Experiment gives ZnSe (P63mc) a volume of 22.39 Å³/atom (diffraction). At the Stillinger-Weber (force field) level, wurtzite ZnSe (P6_3mc) shows a volume of 23 Å^3/atom.
At the LDA level, GaAl2N3 (Cm) (+1.5% (010) biaxial strain) shows a hole conductivity effective mass (directional harmonic mean) of 0.700 m_e.
According to PBE, Hf3TaNb2C6 (P-3m1) has a volume of 12 Å^3/atom.
At the PW91 level, SnGeBi2Te5 (P1) (P1-type order, 56% pairs of dissimilar atoms) (remark: doubtful) shows an electron effective mass m* of 0.14 m_e.